Relaxed structures from a DFT study of Co on Ti's site in Pb2ZrTiO6 (R3m)

They can include metastable forms and reference structures, such as a clean host or a free molecule. Learned potentials proposed many of the starting structures, and made any amorphous part.

A periodic cell (CoO36Pb12Ti5Zr6, charge +2, atomic moments summing to 2.8 μB), relaxed in r2SCAN with forces of up to 0.27 eV/Å left:
60
Lattice="5.7339 -6.621 -4.7477 -2.867 8.2762 -4.7477 5.7339 6.621 4.7477" pbc="T T T"
O 4.217 2.315 -7.564
Co 2.869 1.628 -6.36
O 4.194 0.758 -5.383
O 2.929 3.095 -5.413
O 5.734 -1.63 -5.342
O 1.456 5.721 -5.333
O 4.317 5.69 -5.296
O 7.187 5.824 -5.29
Pb 2.887 -1.458 -4.807
Pb 5.652 3.303 -4.772
Zr 5.795 -0.02 -3.861
Zr 8.574 4.965 -3.876
Zr 2.844 5.065 -3.831
O 4.238 -0.931 -2.89
O 5.637 1.726 -2.853
O 1.355 4.031 -2.897
O 4.304 3.999 -2.882
O 7.046 4.053 -2.881
O 4.248 9.033 -2.873
O 1.539 9.058 -2.861
O 7.203 -0.937 -2.817
O 2.869 6.714 -2.801
O 8.568 6.757 -2.809
O 7.278 8.993 -2.812
Pb 5.754 -3.203 -2.454
Pb 2.949 1.746 -2.47
Pb 8.695 1.706 -2.422
Pb -0.047 6.699 -2.419
Pb 5.745 6.784 -2.428
Ti 8.616 -1.673 -1.471
Ti 2.871 -1.642 -1.499
Ti 0.031 3.323 -1.502
Ti 5.759 3.336 -1.506
Ti 2.856 8.311 -1.48
O 2.903 -0.006 -0.552
O 5.699 4.982 -0.584
O 7.261 7.419 -0.623
O 4.331 7.506 -0.557
O 2.917 9.974 -0.558
O 8.611 -0.028 -0.539
O 7.135 2.443 -0.54
O 1.428 2.486 -0.54
O 4.285 2.499 -0.531
O 10.058 2.455 -0.549
O 1.404 7.518 -0.536
O 4.313 12.454 -0.509
Pb 5.777 0.14 -0.064
Pb 2.929 4.893 -0.036
Pb 5.691 9.96 -0.037
Zr 2.867 1.635 0.886
Zr 8.631 1.704 0.883
Zr 5.721 6.623 0.887
O 2.864 3.397 1.882
O 8.55 3.389 1.929
O 7.245 5.737 1.888
O 4.214 5.751 1.887
O 5.671 8.372 1.885
O 4.355 10.707 1.889
Pb 5.792 3.33 2.294
Pb 5.722 6.637 4.644

A periodic cell (CoO36Pb12Ti5Zr6, charge +4, atomic moments summing to 2.8 μB), relaxed in r2SCAN with forces of up to 0.25 eV/Å left:
60
Lattice="5.7339 -6.621 -4.7477 -2.867 8.2762 -4.7477 5.7339 6.621 4.7477" pbc="T T T"
O 4.323 2.124 -7.615
O 1.724 2.641 -7.482
Co 2.948 1.622 -6.384
O 4.108 0.58 -5.436
O 3.512 3.196 -5.378
O 5.989 -1.574 -5.326
O 1.563 1.184 -5.333
O 1.265 5.576 -5.255
O 4.087 5.992 -5.322
O 6.786 5.263 -5.237
Pb 5.711 3.315 -4.63
Zr 5.72 -0.032 -3.852
Zr 8.648 4.952 -3.89
Zr 2.833 5.088 -3.824
O 4.587 4.373 -2.952
O 1.593 -0.709 -2.916
O 5.404 1.811 -2.918
O 7.218 3.783 -2.923
O 1.51 3.875 -2.897
O -1.231 4.287 -2.861
O 1.653 9.279 -2.875
O 4.291 -1.012 -2.843
O 7.325 -0.651 -2.835
O 8.313 6.752 -2.849
O 4.336 8.881 -2.843
O 2.595 6.715 -2.71
Pb 2.768 1.604 -2.587
Pb 5.797 -3.363 -2.46
Pb 8.588 1.678 -2.484
Pb -0.026 6.642 -2.474
Pb 5.785 6.67 -2.454
Ti 2.862 -1.667 -1.493
Ti 8.524 -1.684 -1.468
Ti 0.009 3.29 -1.514
Ti 5.737 3.313 -1.451
Ti 2.918 8.358 -1.501
O 2.974 -0.007 -0.563
O 5.967 5.002 -0.581
O 3.193 9.989 -0.566
O 4.106 12.662 -0.559
O 7.077 2.3 -0.539
O 1.362 2.398 -0.544
O 9.996 2.634 -0.523
O 4.25 2.672 -0.52
O 4.193 7.367 -0.493
O 1.149 8.043 -0.487
O 8.781 -0.132 -0.432
Pb 0.085 0.006 -0.146
Pb 5.78 0.1 -0.107
Pb 2.759 4.827 -0.109
Pb 5.776 9.893 -0.086
Pb 8.577 4.997 -0.042
Zr 2.903 1.623 0.853
Zr 8.682 1.653 0.896
Zr 5.597 6.543 0.942
O 2.547 3.39 1.848
O 8.396 3.385 1.907
O 5.593 8.358 1.902
O 4.326 5.515 2.041
Pb 5.773 3.268 2.232

A periodic cell (CoO36Pb12Ti5Zr6, charge +1, atomic moments summing to 1.9 μB), relaxed in r2SCAN with forces of up to 0.27 eV/Å left:
60
Lattice="5.7339 -6.621 -4.7477 -2.867 8.2762 -4.7477 5.7339 6.621 4.7477" pbc="T T T"
O 4.111 2.46 -7.511
Pb 2.723 4.832 -7.204
Co 2.796 1.657 -6.344
O 3.99 0.94 -5.351
O 5.605 -1.62 -5.267
O 2.666 3.277 -5.32
O 1.45 5.824 -5.306
O 7.202 5.82 -5.27
O 4.357 5.737 -5.211
Pb 0.163 3.217 -4.866
Pb 3.017 -1.663 -4.787
Pb 5.846 3.255 -4.821
Zr 2.895 4.929 -3.87
Zr 5.894 -0.081 -3.806
Zr 8.644 4.959 -3.844
O 4.195 -0.76 -2.879
O 5.639 1.739 -2.873
O 1.219 4.185 -2.861
O 6.976 4.157 -2.864
O 1.447 9.018 -2.858
O 7.298 -0.909 -2.766
O 4.262 4.014 -2.769
O 2.713 6.68 -2.828
O 8.438 6.763 -2.804
O 4.172 9.046 -2.789
O 7.245 9.053 -2.771
Pb 3.096 1.592 -2.489
Pb 8.849 1.708 -2.481
Pb 0.207 6.576 -2.491
Pb 5.86 6.56 -2.467
Ti 2.831 -1.674 -1.475
Ti 0.048 3.313 -1.481
Ti 5.759 3.286 -1.501
Ti 2.89 8.283 -1.463
Ti 8.574 -1.685 -1.443
O 1.309 7.486 -0.554
O 7.086 7.529 -0.599
O 2.892 -0.014 -0.521
O 8.704 -0.044 -0.463
O 4.316 2.439 -0.503
O 10.077 2.415 -0.489
O 1.427 2.549 -0.501
O 7.166 2.487 -0.523
O 5.648 4.951 -0.54
O 4.197 7.444 -0.464
O 2.714 9.92 -0.49
O 4.324 12.4 -0.483
Pb 11.343 -0.027 -0.096
Pb 3.062 4.886 -0.067
Pb 5.597 -0.009 -0.018
Zr 2.774 1.626 0.902
Zr 8.516 1.644 0.859
Zr 5.806 6.601 0.882
O 2.997 3.384 1.926
O 8.739 3.398 1.887
O 4.287 5.739 1.915
O 7.253 5.684 1.916
O 5.68 8.371 1.914
O 4.222 10.623 2.026
Pb 5.582 3.335 2.306

A periodic cell (CoO36Pb12Ti5Zr6, charge +1, atomic moments summing to 1.9 μB), relaxed in r2SCAN with forces of up to 0.22 eV/Å left:
60
Lattice="5.7339 -6.621 -4.7477 -2.867 8.2762 -4.7477 5.7339 6.621 4.7477" pbc="T T T"
O 3.073 0.162 -7.583
O 4.17 2.51 -7.523
Co 2.911 1.671 -6.354
O 1.719 0.811 -5.394
O 5.624 -1.635 -5.299
O 4.386 1.006 -5.343
O 2.898 3.273 -5.335
O 4.379 5.69 -5.28
O 1.495 5.878 -5.301
O 7.241 5.949 -5.266
Pb 5.534 3.248 -4.87
Zr 5.732 0.006 -3.851
Zr 2.851 4.993 -3.855
Zr 8.565 4.966 -3.861
O 4.13 -0.726 -2.856
O 0.183 1.761 -2.885
O 4.336 3.99 -2.862
O 4.187 9.212 -2.861
O 7.161 -0.976 -2.843
O 5.865 1.77 -2.836
O 1.339 4.178 -2.822
O 7.067 4.215 -2.782
O 3.107 6.723 -2.847
O 1.48 8.946 -2.828
O 7.279 8.988 -2.787
Pb 2.818 1.697 -2.475
Pb 5.655 6.629 -2.456
Pb 5.766 -3.357 -2.424
Pb 8.547 1.699 -2.427
Pb -0.083 6.666 -2.448
Ti 8.616 -1.671 -1.469
Ti 2.898 -1.632 -1.489
Ti -0.005 3.335 -1.498
Ti 5.745 3.333 -1.509
Ti 2.856 8.306 -1.47
O 10.102 2.387 -0.566
O 5.656 5.037 -0.584
O 4.438 7.619 -0.564
O 4.363 12.364 -0.552
O 2.721 0.011 -0.531
O 8.464 0.001 -0.518
O 4.361 2.43 -0.501
O 1.472 2.591 -0.509
O 7.211 2.585 -0.518
O 1.546 7.367 -0.515
O 2.821 9.962 -0.537
Pb 0.051 -0.022 -0.096
Pb 2.792 4.941 -0.051
Pb 5.831 0.067 -0.049
Pb 8.574 5.021 -0.029
Pb 5.705 9.947 -0.046
Zr 2.919 1.667 0.871
Zr 8.672 1.663 0.889
Zr 5.651 6.605 0.905
O 2.959 3.414 1.911
O 8.714 3.438 1.874
O 7.178 5.667 1.864
O 4.137 5.884 1.918
O 4.348 10.628 1.872
Pb 5.839 3.298 2.295

A periodic cell (CoO78Pb26Ti12Zr13, charge -1), relaxed in r2SCAN:
130
Lattice="11.4679 -3.3105 4.7477 8.6009 1.6552 -9.4954 2.867 8.2762 9.4954" pbc="T T T"
O 9.942 2.436 -7.58
Co 8.604 1.662 -6.395
O 7.191 0.832 -5.325
O 10.022 0.84 -5.33
O 12.904 0.837 -5.33
O 15.778 0.829 -5.319
O 8.611 3.3 -5.323
Pb 11.316 3.231 -4.842
Zr 11.454 0.018 -3.899
Zr 17.217 0.002 -3.877
Zr 8.601 4.957 -3.899
O 12.979 -0.86 -2.895
O 15.686 -0.869 -2.889
O 5.74 1.76 -2.878
O 11.456 1.764 -2.882
O 17.217 1.758 -2.885
O 7.087 4.086 -2.881
O 10.114 4.09 -2.879
O 12.805 4.1 -2.869
O 18.729 -0.879 -2.828
Pb 8.61 1.676 -2.477
Pb 14.334 1.672 -2.448
Pb 11.474 6.617 -2.447
Ti 14.34 -1.649 -1.517
Ti 5.73 3.318 -1.515
Ti 11.478 3.323 -1.517
Ti 17.209 3.319 -1.52
O 2.851 0.005 -0.578
O 8.599 0.006 -0.586
O 14.319 0.011 -0.598
O 4.295 2.478 -0.573
O 7.167 2.491 -0.582
O 10.034 2.494 -0.585
O 12.898 2.487 -0.58
O 15.76 2.5 -0.597
O 18.633 2.491 -0.582
O 11.463 4.985 -0.572
O 17.204 4.976 -0.588
O 10.045 7.47 -0.577
O 12.891 7.472 -0.581
Pb 17.339 -0.064 -0.083
Pb 5.746 0.005 -0.038
Pb 11.479 0.014 -0.044
Pb 8.6 4.97 -0.035
Pb 14.345 4.958 -0.041
Zr 14.365 1.642 0.859
Zr 2.862 1.654 0.87
Zr 8.607 1.66 0.854
Zr 11.471 6.638 0.868
Zr 17.196 6.632 0.872
O 11.472 -1.554 1.865
O 4.382 0.776 1.865
O 7.087 0.783 1.861
O 10.122 0.776 1.865
O 12.829 0.772 1.862
O 15.86 0.774 1.872
O 2.858 3.41 1.864
O 8.608 3.415 1.856
O 14.338 3.409 1.851
O 20.08 3.406 1.861
O 7.245 5.728 1.862
O 15.693 5.727 1.859
O 18.728 5.749 1.859
O 9.951 5.765 1.865
O 12.987 5.754 1.862
O 11.472 8.392 1.914
Pb 8.602 -1.645 2.304
Pb 14.348 -1.644 2.302
Pb 5.742 3.327 2.304
Pb 11.476 3.319 2.309
Pb 17.2 3.31 2.3
Pb 14.237 8.342 2.327
Pb 8.711 8.352 2.327
Ti 5.736 0.005 3.238
Ti 11.473 0.009 3.237
Ti 8.603 4.977 3.238
Ti 14.338 4.974 3.233
Ti 20.071 4.97 3.231
O 12.91 4.124 4.149
O 10.044 -0.839 4.171
O 12.897 -0.84 4.171
O 5.751 1.664 4.154
O 11.473 1.659 4.162
O 17.204 1.664 4.161
O 7.169 4.146 4.168
O 10.034 4.129 4.151
O 15.773 4.139 4.159
O 18.637 4.142 4.156
O 4.311 4.16 4.151
O 8.602 6.628 4.167
O 14.335 6.625 4.164
O 20.087 6.627 4.17
Pb 11.468 6.818 4.649
Pb 8.606 1.685 4.71
Pb 14.324 1.675 4.709
Pb 5.755 6.621 4.704
Pb 17.192 6.638 4.71
Zr 5.703 3.3 5.608
Zr 11.47 3.347 5.617
Zr 17.215 3.325 5.618
Zr 8.618 8.294 5.597
O 7.24 2.431 6.601
O 15.687 2.437 6.601
O 9.932 2.471 6.603
O 13.001 2.464 6.603
O 5.726 5.07 6.606
O 11.47 5.075 6.626
O 17.178 5.08 6.605
O 4.391 7.405 6.608
O 7.088 7.415 6.608
O 10.122 7.41 6.611
O 12.812 7.415 6.61
Pb 8.623 4.973 7.042
Pb 14.324 4.977 7.037
Pb 11.472 -0.115 7.074
Ti 14.331 1.662 7.977
Ti 5.74 6.625 7.978
Ti 11.469 6.624 7.97
O 12.904 0.834 8.913
O 14.337 3.319 8.908
O 7.17 5.8 8.907
O 10.029 5.801 8.91
O 12.907 5.803 8.912
O 15.767 5.804 8.908
O 18.639 5.81 8.912
Pb 11.471 3.308 9.446
Zr 14.339 4.972 10.356
O 12.819 4.09 11.355
O 8.632 6.728 11.362
Pb 14.344 4.966 14.192

A periodic cell (CoO78Pb26Ti12Zr13, charge +1, atomic moments summing to 1.9 μB), relaxed in r2SCAN:
130
Lattice="11.4679 -3.3105 4.7477 8.6009 1.6552 -9.4954 2.867 8.2762 9.4954" pbc="T T T"
O 9.9 2.459 -7.576
Co 8.595 1.662 -6.375
O 7.164 0.922 -5.374
O 9.829 0.942 -5.422
O 8.514 3.267 -5.371
O 15.774 0.799 -5.295
O 12.847 0.855 -5.35
Pb 11.514 3.312 -4.783
Zr 11.555 -0.039 -3.863
Zr 17.224 -0.001 -3.873
Zr 8.623 4.954 -3.877
O 13.005 -0.875 -2.871
O 15.719 -0.895 -2.87
O 5.75 1.749 -2.867
O 11.438 1.744 -2.909
O 17.232 1.74 -2.866
O 7.097 4.087 -2.868
O 10.135 4.083 -2.877
O 12.823 4.073 -2.892
O 18.769 -0.898 -2.821
Pb 8.67 1.636 -2.464
Pb 14.39 1.672 -2.423
Pb 11.486 6.621 -2.434
Ti 14.374 -1.668 -1.485
Ti 5.755 3.293 -1.508
Ti 11.487 3.308 -1.503
Ti 17.231 3.306 -1.497
O 2.854 -0.007 -0.554
O 8.628 -0.001 -0.586
O 14.339 -0.005 -0.575
O 4.306 2.462 -0.55
O 7.176 2.47 -0.556
O 10.049 2.481 -0.576
O 12.916 2.478 -0.583
O 15.774 2.495 -0.579
O 18.658 2.483 -0.568
O 11.489 4.974 -0.565
O 17.217 4.966 -0.568
O 10.063 7.455 -0.572
O 12.902 7.48 -0.556
Pb 17.365 -0.083 -0.092
Pb 5.748 0.014 -0.046
Pb 11.505 0.006 -0.036
Pb 8.621 4.943 -0.032
Pb 14.348 4.942 -0.041
Zr 2.874 1.631 0.891
Zr 8.619 1.641 0.872
Zr 14.386 1.63 0.878
Zr 11.489 6.631 0.885
O 11.479 -1.563 1.878
O 7.1 0.741 1.879
O 4.399 0.772 1.872
O 10.135 0.758 1.875
O 12.838 0.771 1.874
O 15.857 0.772 1.919
O 2.878 3.399 1.865
O 8.63 3.394 1.875
O 14.368 3.417 1.865
O 20.098 3.387 1.869
O 7.26 5.709 1.875
O 9.962 5.747 1.865
O 12.992 5.739 1.863
O 18.746 5.739 1.879
O 15.67 5.808 1.869
O 11.422 8.413 1.911
Pb 14.522 8.18 2.24
Pb 8.654 -1.654 2.311
Pb 14.372 -1.641 2.314
Pb 5.752 3.329 2.305
Pb 11.48 3.302 2.304
Pb 17.221 3.259 2.315
Pb 8.698 8.283 2.31
Ti 5.761 0.003 3.246
Ti 11.494 -0.002 3.247
Ti 8.624 4.962 3.243
Ti 14.347 4.951 3.239
Ti 20.094 4.958 3.243
O 14.294 6.664 4.143
O 10.055 -0.851 4.182
O 12.913 -0.842 4.187
O 5.738 1.642 4.173
O 11.481 1.654 4.172
O 17.209 1.654 4.175
O 4.317 4.12 4.172
O 7.187 4.131 4.179
O 10.054 4.132 4.169
O 12.912 4.148 4.164
O 18.649 4.139 4.171
O 15.785 4.161 4.174
O 8.638 6.625 4.168
O 20.097 6.61 4.19
Pb 14.376 1.625 4.711
Pb 8.634 1.671 4.717
Pb 5.759 6.633 4.712
Pb 11.499 6.601 4.709
Pb 17.291 6.561 4.708
Zr 5.757 3.312 5.624
Zr 11.494 3.296 5.623
Zr 17.23 3.301 5.63
Zr 8.631 8.272 5.62
O 7.265 2.414 6.617
O 13.019 2.447 6.628
O 15.706 2.42 6.623
O 9.953 2.452 6.619
O 5.749 5.06 6.633
O 11.498 5.074 6.595
O 17.209 5.064 6.615
O 4.409 7.395 6.618
O 7.116 7.407 6.622
O 10.141 7.389 6.612
O 12.818 7.439 6.574
Pb 11.5 -0.074 7.06
Pb 14.367 4.916 7.056
Pb 8.633 4.97 7.054
Ti 14.35 1.635 7.989
Ti 5.751 6.617 7.993
Ti 11.499 6.625 7.982
O 12.916 0.79 8.912
O 14.346 3.295 8.922
O 7.182 5.804 8.926
O 10.06 5.797 8.918
O 12.932 5.789 8.9
O 15.796 5.771 8.92
O 18.652 5.778 8.933
Pb 2.91 8.258 9.414
Pb 11.498 3.295 9.456
Zr 8.641 4.952 10.355
Zr 14.36 4.966 10.365
O 12.835 4.086 11.367
O 8.553 6.704 11.38

A periodic cell (CoO78Pb26Ti12Zr13, charge +3), relaxed in r2SCAN:
130
Lattice="11.4679 -3.3105 4.7477 8.6009 1.6552 -9.4954 2.867 8.2762 9.4954" pbc="T T T"
O 9.951 2.448 -7.593
Co 8.671 1.719 -6.379
O 10.089 1.063 -5.377
O 8.837 3.282 -5.387
O 15.761 0.843 -5.296
O 7.328 0.961 -5.313
O 12.826 1.057 -5.251
Pb 11.072 3.062 -4.597
Zr 11.515 -0.079 -3.833
Zr 17.269 0.022 -3.839
O 12.625 3.972 -3.206
O 15.721 -0.862 -2.873
O 17.167 1.789 -2.889
O 7.059 4.084 -2.905
O 13.02 -0.831 -2.84
O 18.779 -0.845 -2.785
O 11.297 1.702 -2.823
O 5.735 1.752 -2.847
O 10.009 4.036 -2.846
Pb 8.497 1.634 -2.467
Pb 14.433 1.645 -2.455
Pb 11.483 6.706 -2.444
Ti 14.362 -1.653 -1.479
Ti 11.429 3.323 -1.46
Ti 17.208 3.329 -1.499
Ti 5.733 3.354 -1.489
O 2.881 0.018 -0.552
O 8.657 0.025 -0.578
O 14.369 0.016 -0.571
O 18.683 2.436 -0.628
O 4.287 2.527 -0.555
O 7.159 2.507 -0.559
O 12.948 2.551 -0.646
O 11.53 5.023 -0.639
O 15.815 2.471 -0.547
O 10.073 2.56 -0.467
O 17.228 4.961 -0.548
O 10.038 7.499 -0.543
O 12.872 7.536 -0.537
Pb 5.725 0.037 -0.021
Pb 11.459 0.02 -0.019
Pb 17.203 -0.031 -0.007
Pb 8.618 4.998 -0.013
Pb 14.34 5 -0.042
Zr 2.895 1.706 0.873
Zr 8.604 1.682 0.888
Zr 14.34 1.681 0.862
Zr 20.01 1.761 0.902
Zr 11.486 6.683 0.892
Zr 17.182 6.665 0.894
O 7.106 0.718 1.847
O 9.957 5.749 1.835
O 11.463 -1.53 1.872
O 10.106 0.781 1.895
O 12.813 0.799 1.857
O 15.836 0.75 1.86
O 4.405 0.851 1.887
O 8.549 3.42 1.919
O 14.342 3.421 1.894
O 20.045 3.436 1.921
O 2.839 3.455 1.868
O 7.23 5.745 1.907
O 12.977 5.737 1.863
O 15.688 5.727 1.867
O 18.725 5.797 1.885
O 11.488 8.428 1.964
Pb 8.599 -1.566 2.328
Pb 14.321 -1.576 2.307
Pb 5.817 3.373 2.283
Pb 11.497 3.375 2.321
Pb 17.148 3.422 2.323
Pb 14.372 8.406 2.317
Pb 8.778 8.394 2.357
Ti 14.326 5.013 3.243
Ti 11.468 0.042 3.253
Ti 5.741 0.058 3.275
Ti 8.611 5.007 3.266
Ti 20.084 5.016 3.275
O 5.91 1.732 4.106
O 4.405 4.233 4.093
O 10.069 4.179 4.146
O 14.313 6.733 4.115
O 10.047 -0.81 4.192
O 12.895 -0.827 4.172
O 11.484 1.688 4.179
O 17.19 1.698 4.17
O 12.92 4.18 4.205
O 15.767 4.202 4.177
O 18.614 4.226 4.199
O 8.727 6.689 4.164
O 20.072 6.661 4.207
O 7.207 4.223 4.261
Pb 11.536 -3.268 4.676
Pb 8.569 1.675 4.71
Pb 14.341 1.726 4.706
Pb 5.679 6.578 4.725
Pb 17.347 6.605 4.721
Pb 11.42 6.666 4.743
Zr 5.698 3.302 5.58
Zr 11.45 3.329 5.633
Zr 17.222 3.351 5.636
Zr 8.56 8.273 5.652
O 9.881 2.496 6.606
O 15.633 2.521 6.589
O 5.598 5.028 6.646
O 11.385 5.105 6.596
O 17.179 5.106 6.632
O 7.1 7.346 6.622
O 4.387 7.426 6.644
O 12.815 7.37 6.597
O 10.137 7.468 6.64
O 7.152 2.421 6.681
O 12.933 2.447 6.679
Pb 11.576 0.019 7.07
Pb 14.391 4.89 7.071
Pb 8.617 4.954 7.068
Ti 14.357 1.645 8.01
Ti 5.728 6.646 8.016
Ti 11.473 6.648 8.002
O 14.367 3.317 8.941
O 7.139 5.768 8.928
O 10.031 5.819 8.941
O 12.88 5.757 8.92
O 15.791 5.811 8.937
O 18.707 5.843 8.928
O 12.985 0.755 8.979
Pb 11.463 3.464 9.474
Zr 14.349 4.998 10.379
O 12.825 4.1 11.381
O 8.495 6.742 11.424

A periodic cell (CoO78Pb26Ti12Zr13, charge -2, atomic moments summing to 3 μB), relaxed in r2SCAN:
130
Lattice="11.4679 -3.3105 4.7477 8.6009 1.6552 -9.4954 2.867 8.2762 9.4954" pbc="T T T"
Pb 8.604 1.668 -9.463
O 10.007 2.453 -7.655
Co 8.6 1.673 -6.275
O 7.086 0.752 -5.264
O 10.138 0.784 -5.262
O 12.937 0.847 -5.275
O 15.761 0.795 -5.338
O 8.709 3.444 -5.275
Pb 11.264 3.169 -4.838
Zr 11.461 -0.024 -3.853
Zr 17.178 0.052 -3.884
Zr 8.611 4.976 -3.849
O 15.732 -0.963 -2.88
O 18.666 -0.87 -2.907
O 13.053 -0.801 -2.854
O 5.673 1.772 -2.869
O 11.427 1.752 -2.866
O 7.133 4.035 -2.856
O 10.172 4.15 -2.858
O 17.161 1.77 -2.845
O 12.874 4.014 -2.817
Pb 8.554 1.64 -2.43
Pb 14.272 1.704 -2.44
Pb 11.486 6.659 -2.434
Ti 14.334 -1.642 -1.494
Ti 5.731 3.335 -1.494
Ti 11.462 3.313 -1.51
Ti 17.21 3.309 -1.501
O 2.91 0.005 -0.565
O 8.637 -0.002 -0.565
O 14.421 0.004 -0.567
O 7.15 2.438 -0.58
O 12.865 2.404 -0.563
O 4.279 2.547 -0.581
O 10.005 2.515 -0.584
O 15.723 2.569 -0.579
O 11.522 4.95 -0.563
O 17.236 4.992 -0.582
O 10.008 7.409 -0.557
O 12.873 7.46 -0.595
O 18.593 2.496 -0.528
Pb 5.771 -0.017 -0.023
Pb 11.495 0.015 -0.028
Pb 17.277 -0.014 -0.018
Pb 8.573 4.946 -0.015
Pb 14.352 4.966 -0.037
Zr 8.615 1.644 0.87
Zr 2.901 1.689 0.867
Zr 14.358 1.655 0.872
Zr 11.459 6.587 0.869
Zr 17.189 6.63 0.882
O 8.532 3.403 1.845
O 11.51 8.325 1.85
O 11.422 -1.547 1.874
O 12.873 0.711 1.866
O 4.415 0.82 1.888
O 7.113 0.752 1.862
O 10.175 0.849 1.879
O 15.923 0.856 1.87
O 2.775 3.438 1.889
O 14.277 3.4 1.868
O 20.006 3.442 1.893
O 15.742 5.645 1.882
O 9.981 5.685 1.904
O 7.269 5.762 1.892
O 13.039 5.795 1.879
O 18.746 5.804 1.868
Pb 8.56 -1.668 2.315
Pb 14.288 -1.654 2.312
Pb 5.797 3.315 2.321
Pb 11.464 3.301 2.325
Pb 17.184 3.356 2.312
Pb 14.125 8.341 2.318
Pb 8.723 8.483 2.326
Ti 5.699 0.001 3.253
Ti 11.466 0.005 3.262
Ti 8.602 4.999 3.26
Ti 14.327 4.978 3.253
Ti 20.07 4.968 3.254
O 20.102 6.641 4.148
O 12.896 -0.862 4.161
O 10.026 -0.785 4.183
O 5.795 1.659 4.168
O 11.549 1.658 4.181
O 17.287 1.658 4.194
O 10.004 4.043 4.153
O 4.288 4.13 4.168
O 7.151 4.131 4.163
O 15.741 4.06 4.171
O 12.884 4.158 4.166
O 18.601 4.199 4.184
O 14.42 6.59 4.209
O 8.624 6.549 4.266
Pb 8.578 1.734 4.715
Pb 14.311 1.723 4.716
Pb 5.724 6.608 4.724
Pb 17.189 6.646 4.72
Pb 11.398 6.835 4.689
Zr 5.681 3.292 5.618
Zr 17.219 3.328 5.639
Zr 11.458 3.351 5.63
Zr 8.57 8.293 5.634
O 9.956 2.437 6.621
O 15.709 2.405 6.608
O 7.27 2.493 6.597
O 13.033 2.554 6.619
O 5.662 5.06 6.606
O 11.369 5.089 6.628
O 17.081 5.07 6.629
O 7.075 7.344 6.644
O 12.827 7.362 6.646
O 4.4 7.45 6.623
O 10.133 7.479 6.651
Pb 11.503 -0.12 7.098
Pb 8.601 4.946 7.054
Pb 14.36 4.925 7.058
Ti 14.337 1.657 7.995
Ti 5.74 6.632 8.002
Ti 11.465 6.603 7.991
O 12.873 0.967 8.95
O 14.424 3.344 8.912
O 7.127 5.748 8.938
O 12.861 5.74 8.931
O 18.591 5.735 8.929
O 9.988 5.853 8.926
O 15.733 5.876 8.941
Pb 11.463 3.289 9.463
Zr 14.326 4.977 10.372
O 12.851 4.032 11.367
O 8.602 6.732 11.363

A periodic cell (CoO78Pb26Ti12Zr13, atomic moments summing to 1 μB), relaxed in r2SCAN:
130
Lattice="11.4679 -3.3105 4.7477 8.6009 1.6552 -9.4954 2.867 8.2762 9.4954" pbc="T T T"
O 9.92 2.425 -7.564
Co 8.604 1.651 -6.382
O 7.23 0.853 -5.353
O 9.973 0.858 -5.364
O 12.883 0.841 -5.334
O 15.773 0.822 -5.304
O 8.608 3.26 -5.344
Pb 11.376 3.277 -4.818
Zr 11.467 0.014 -3.887
Zr 17.216 -0.001 -3.868
Zr 8.598 4.96 -3.886
O 12.974 -0.856 -2.888
O 15.685 -0.873 -2.886
O 5.738 1.76 -2.877
O 11.451 1.765 -2.884
O 17.215 1.75 -2.876
O 7.084 4.084 -2.876
O 10.112 4.088 -2.876
O 12.802 4.102 -2.871
O 18.744 -0.891 -2.808
Pb 8.607 1.675 -2.475
Pb 14.337 1.672 -2.441
Pb 11.472 6.618 -2.446
Ti 14.343 -1.651 -1.508
Ti 5.728 3.313 -1.505
Ti 11.472 3.322 -1.507
Ti 17.206 3.316 -1.511
O 2.842 0.002 -0.568
O 8.6 0.006 -0.579
O 14.325 0.007 -0.589
O 4.287 2.475 -0.561
O 7.16 2.489 -0.572
O 10.033 2.494 -0.577
O 12.897 2.486 -0.578
O 15.765 2.492 -0.584
O 18.637 2.471 -0.583
O 11.463 4.987 -0.563
O 17.208 4.97 -0.578
O 10.047 7.473 -0.574
O 12.887 7.476 -0.574
Pb 17.282 -0.027 -0.064
Pb 5.744 0.006 -0.032
Pb 11.472 0.011 -0.038
Pb 8.598 4.967 -0.033
Pb 14.342 4.961 -0.036
Zr 2.861 1.65 0.877
Zr 14.351 1.648 0.868
Zr 8.603 1.66 0.863
Zr 11.468 6.634 0.873
Zr 17.201 6.629 0.876
O 11.467 -1.557 1.872
O 4.377 0.773 1.871
O 7.082 0.782 1.872
O 10.117 0.773 1.874
O 12.824 0.771 1.873
O 15.855 0.774 1.875
O 2.854 3.404 1.87
O 8.606 3.418 1.865
O 14.334 3.414 1.86
O 20.078 3.397 1.865
O 7.245 5.736 1.87
O 15.688 5.738 1.866
O 18.73 5.747 1.867
O 9.948 5.769 1.87
O 12.986 5.762 1.866
O 11.467 8.411 1.911
Pb 8.603 -1.644 2.309
Pb 14.339 -1.642 2.308
Pb 5.74 3.323 2.31
Pb 11.47 3.318 2.312
Pb 17.198 3.31 2.308
Pb 8.674 8.315 2.318
Pb 14.28 8.305 2.314
Ti 5.737 0.003 3.245
Ti 11.469 0.006 3.244
Ti 8.602 4.974 3.242
Ti 14.335 4.972 3.239
Ti 20.069 4.972 3.239
O 10.042 -0.844 4.182
O 12.89 -0.846 4.183
O 5.744 1.66 4.166
O 11.469 1.658 4.168
O 17.198 1.662 4.167
O 10.033 4.136 4.16
O 12.904 4.133 4.158
O 15.769 4.147 4.168
O 18.636 4.14 4.164
O 4.305 4.15 4.162
O 7.168 4.152 4.175
O 8.613 6.64 4.165
O 14.319 6.639 4.162
O 20.09 6.623 4.181
Pb 8.606 1.672 4.716
Pb 14.325 1.665 4.714
Pb 5.745 6.619 4.707
Pb 17.2 6.63 4.71
Pb 11.466 6.742 4.682
Zr 5.715 3.305 5.618
Zr 11.469 3.334 5.621
Zr 17.207 3.321 5.623
Zr 8.605 8.291 5.61
O 7.244 2.427 6.614
O 15.683 2.431 6.611
O 9.938 2.458 6.614
O 12.993 2.452 6.614
O 5.73 5.073 6.615
O 11.469 5.082 6.613
O 17.182 5.079 6.611
O 4.392 7.406 6.612
O 7.093 7.421 6.615
O 10.124 7.417 6.61
O 12.809 7.422 6.607
Pb 14.328 4.971 7.044
Pb 11.475 -0.08 7.075
Pb 8.62 4.97 7.052
Ti 14.333 1.659 7.983
Ti 5.736 6.622 7.987
Ti 11.469 6.63 7.98
O 12.9 0.813 8.912
O 14.332 3.312 8.915
O 7.169 5.8 8.915
O 10.031 5.799 8.911
O 12.908 5.802 8.909
O 15.773 5.798 8.914
O 18.655 5.812 8.91
Pb 11.472 3.311 9.452
Zr 14.339 4.971 10.359
O 12.819 4.087 11.36
O 8.624 6.724 11.372
Pb 14.345 4.962 14.162
